Simulation summary

According to DFT (PBEsol), LaFeGa5 (space group P4/mmm) (remark: not the ground state; doubtful) has a volume of 18 A^3/atom. According to vdW-DF3-opt1, Kr (space group Fm-3m) has a volume of 42 A^3/atom. According to hybrid DFT (HSE06), cubic Ag3PO4 (ε_[001] = +1.6%, uniaxial) has a volume of 14 A^3/atom. Experiment gives unstrained Ag3PO4 (P-43n) a volume of 13.68 Å³/atom (diffraction). At the DFT (r2SCAN) level, Ca4Rh2Au2CN (space group I4/mmm) shows a volume of 19 A^3/atom.